Computed values

We ran PET-MAD-S 1.6 (machine-learned potential) on ordered Ca₂ZnSb₀.₅As₀.₅Bi (Cm) (remark: without LO-TO splitting) and found that its highest Γ-point phonon frequency is 253 cm-1.

We ran PET-MAD-S 1.6 (machine-learned potential) on NaLaO₂ (R3m) and found that its lowest Γ-point phonon frequency excluding acoustic modes (imaginary reported as negative) is 28.93 cm-1.

When chalcopyrite AgGaS2 (I-42d) (+0.75% uniaxial strain along [001]) is calculated with HSE (remark: without LO-TO splitting), the highest Γ-point phonon frequency is 360 cm-1. When unstrained AgGaS2 (I-42d) is measured, the highest zone-centre phonon is 368.3 cm⁻¹ (E(TO) mode).

When La4S2TeSeH4 (C2/m) (+1.5% biaxial strain in the (010) plane, other dimensions held) is calculated with r²SCAN, the static dielectric constant ε_0 is 16.2.

We ran GGA-PBEsol on Al₄N₃P (P4̄3m) (+1.5% biaxial strain in the (001) plane) and found that its volume per atom is 12.8 Å3/atom.

We ran B1WC on ScInSe₂ (P6₃/mmc) (-2% biaxial strain in the (0001) plane) and found that its volume per atom is 23.6 Å3/atom.

We ran HSE on SrPt₂Au₃ (P6/mmm) and found that its DOS near E_F (about ±0.2 eV) is 0.256 states/eV per atom.

We ran evGW@r²SCAN on zinc blende CdS (+3% shear strain between [110] and [001]) and found that its computed minimum direct band gap is 2.421 eV. Measurements on unstrained CdS (cubic, F-43m) find a band gap of 2.5 eV (298 K).